{"formula": "SmAlO3", "sg": "Pnma", "xc": "PBE+D3", "total (electronic + ionic) dielectric constant": 19.5, "experiment": "static permittivity 19"}
{"formula": "cubic double perovskite Sr2AlNbO6", "xc": "r²SCANh", "total (electronic + ionic) dielectric constant": 25.0, "experiment": "static permittivity 18.7 (polycrystal, 90 K, capacitance bridge)"}
{"formula": "BaTi5O11", "sg": "P21/c", "xc": "r²SCAN+rVV10", "total (electronic + ionic) dielectric constant": 45.0, "experiment": "static permittivity 42 (ceramic, microwave frequency, sintered at 1120 C)"}
{"formula": "scheelite-type SrMoO4", "sg": "I4_1/a", "xc": "GGA-PBEsol", "total (electronic + ionic) dielectric constant": 10.0, "experiment": "static permittivity 9.49 (ceramic, microwave frequency)"}
{"formula": "Bi2O2Se", "sg": "I4/mmm", "xc": "GGA-PBEsol", "total (electronic + ionic) dielectric constant": 142.0, "experiment": "static permittivity 510 (in the basal plane, oscillator fit to far-infrared reflectivity)"}
{"formula": "TlCl", "sg": "Pm-3m", "xc": "r²SCAN+D3", "remark": "D3 may have made this false", "total (electronic + ionic) dielectric constant": 45.7, "experiment": "static permittivity 32 (CsCl type (B2), at 0.5 to 1 MHz)"}
{"formula": "Sr2YTaO6", "sg": "P21/c", "xc": "r²SCAN", "total (electronic + ionic) dielectric constant": 25.7, "experiment": "Sr(Y0.5Ta0.5)O3 (alloy, perovskite): static permittivity 28 (ceramic, microwave frequency)"}
{"formula": "orthorhombic perovskite BaZrS3", "xc": "r²SCAN+D3", "total (electronic + ionic) dielectric constant": 61.8, "experiment": "static permittivity 80 (distorted perovskite (GdFeO3 type), single crystal, impedance spectroscopy)"}
{"formula": "BaSm2CuO5", "sg": "Pnma", "xc": "LDA", "total (electronic + ionic) dielectric constant": 23.2, "experiment": "static permittivity 16.5 (ceramic, microwave frequency)"}
{"formula": "chalcopyrite ZnGeP2", "sg": "I-42d", "xc": "HSE06+D3", "total (electronic + ionic) dielectric constant": 11.0, "experiment": "static permittivity 11.48 (chalcopyrite)"}
{"formula": "rock-salt CsF", "xc": "PBE0", "total (electronic + ionic) dielectric constant": 10.1, "experiment": "static permittivity 7.27 (4.2 K)"}
{"formula": "BaCoF4", "sg": "Cmc21", "xc": "r²SCAN+U, with HSE06's ε∞", "total (electronic + ionic) dielectric constant": 11.2}
{"formula": "orthorhombic YFeO3", "sg": "Pnma", "xc": "GGA-PBEsol", "total (electronic + ionic) dielectric constant": 57.1}
{"formula": "YAlO3", "sg": "Pnma", "xc": "PBE+D3", "total (electronic + ionic) dielectric constant": 17.3, "experiment": "static permittivity 15.7 (at microwave frequency)"}
{"formula": "tetragonal BaO2", "sg": "I4/mmm", "xc": "r²SCAN+D4", "total (electronic + ionic) dielectric constant": 13.6, "experiment": "static permittivity 10.7 (298 K, at 2 MHz)"}
{"formula": "KF", "sg": "Fm-3m", "xc": "r²SCAN", "total (electronic + ionic) dielectric constant": 5.4, "experiment": "static permittivity 5.514 (300 K)"}
{"formula": "chalcopyrite ZnSiAs2", "xc": "PBE+D3", "total (electronic + ionic) dielectric constant": 14.2}
{"formula": "inverse spinel CuFe2O4", "sg": "Imma", "xc": "r²SCAN+D3, with HSE06's ε∞", "remark": "D3 may have made this false", "total (electronic + ionic) dielectric constant": 17.9, "experiment": "CuFe2O4 (phase not stated): static permittivity 11.1 (at 172.5 MHz, tan delta 0.212)"}
{"formula": "spinel CoCr2O4", "xc": "revPBE+D3", "remark": "D3 may have made this false", "total (electronic + ionic) dielectric constant": 16.5}
{"formula": "trirutile MgTa2O6", "xc": "r²SCAN+D4", "total (electronic + ionic) dielectric constant": 30.7, "experiment": "static permittivity 30.5 (powder, microwave dielectric measurement)"}
{"formula": "double perovskite Sr2YNbO6", "xc": "r²SCAN+D4", "total (electronic + ionic) dielectric constant": 29.9, "experiment": "static permittivity 32 (ceramic, microwave frequency)"}
{"formula": "MgGa2S4", "sg": "C2/c", "xc": "RPBE", "total (electronic + ionic) dielectric constant": 10.4}
{"formula": "Y3Fe5O12", "sg": "Ia-3d", "xc": "BLYP", "total (electronic + ionic) dielectric constant": 31.3, "experiment": "static permittivity 15 (garnet, microwave frequency)"}
{"formula": "cubic BaSnO3", "sg": "Pm-3m", "xc": "r²SCAN+D4", "total (electronic + ionic) dielectric constant": 18.0, "experiment": "static permittivity 20 (perovskite, ceramic, 293 K, at 1 MHz)"}
{"formula": "TbMnO3", "sg": "Pnma", "xc": "RPBE", "total (electronic + ionic) dielectric constant": 24.1, "experiment": "static permittivity 19.85 (single crystal, along c, 5 K, infrared reflectivity)"}
{"formula": "rock-salt AgBr", "sg": "Fm-3m", "xc": "r²SCAN", "total (electronic + ionic) dielectric constant": 12.2, "experiment": "static permittivity 12.5 (298 K)"}
{"formula": "cubic perovskite KMgF3", "xc": "r²SCAN", "total (electronic + ionic) dielectric constant": 6.2, "experiment": "static permittivity 5.39 (single crystal, infrared reflectivity at room temperature)"}
{"formula": "Y3Al5O12 garnet", "xc": "r²SCAN", "total (electronic + ionic) dielectric constant": 11.0, "experiment": "static permittivity 10.6 (garnet, single crystal, microwave frequency)"}
{"formula": "CoNb2O6", "sg": "Pbcn", "xc": "revPBE+D3", "remark": "D3 may have made this false", "total (electronic + ionic) dielectric constant": 29.4, "experiment": "static permittivity 20.5 (ceramic, at microwave frequencies)"}
{"formula": "rhombohedral NdAlO3", "xc": "r²SCAN+rVV10", "total (electronic + ionic) dielectric constant": 22.4, "experiment": "static permittivity 22.5 (rhombohedral, microwave frequencies)"}
{"formula": "rock-salt LiBr", "sg": "Fm-3m", "xc": "r²SCAN", "total (electronic + ionic) dielectric constant": 14.4, "experiment": "static permittivity 13.33"}
{"formula": "γ-CuBr", "sg": "F-43m", "xc": "r²SCAN+D4", "total (electronic + ionic) dielectric constant": 7.1, "experiment": "static permittivity 7.9 (295 K)"}